Computed values

When TiNbN2 (P4/mmm) is calculated with DFT-PBEsol, the DOS near EF (about ±0.2 eV) is 0.453 states/eV per atom and the mean Fermi speed is 8.023 10⁵ m/s. We ran DFT-PBE on cubic perovskite strontium cobaltite and found that its net magnetic moment μ is 0.5 μB/atom. Experimentally, SrCoO3 (Pm-3m) has a saturation moment per atom of 0.5 μB (cubic perovskite). We ran PBE+D3(BJ) on tetragonal BiOCl (P4/nmm) (+2% uniaxial strain along [001]) and found that its strain-induced change in total energy is 0.608 meV/atom and its tension-positive uniaxial stress is 0.664 GPa. We ran DFT-PBEsol on Al3GaO6 (R3) (under 12 GPa pressure) and found that its static εr is 10.